{"compound": "GeSi2O6", "space_group": "C2", "system": "+0.5% biaxial strain in the (010) plane", "method": "DFT (PBE)", "a [Å]": 8.847, "lattice parameter b [Å]": 4.993, "unit-cell parameter c [Å]": 5.613, "crystallographic density Dx [g/cm^3]": 3.011, "mean nearest-neighbour (NN) spacing [Å]": 1.656, "shortest O–neighbor distance in the first coordination shell [Å]": 1.638}
{"compound": "In4Ga2PAs5", "space_group": "C2", "system": "+0.75% biaxial strain in the (001) plane", "method": "SevenNet-0 (machine-learned potential)", "atomic volume [Å³/atom]": 27.2}
{"compound": "monoclinic Ni3Pd", "space_group": "No. 12", "system": "+2.4% strain applied along the [001] axis", "method": "PW91", "magnetization M [Bohr magnetons per atom]": 0.59, "lab value": "unstrained Ni0.75Pd0.25 (alloy, Fm-3m): saturation moment per atom = 0.59 μB"}
{"compound": "monoclinic CuFeOS", "space_group": "No. 6", "method": "DFT (PBEsol)", "magnetization M [Bohr magnetons per atom]": 0.00}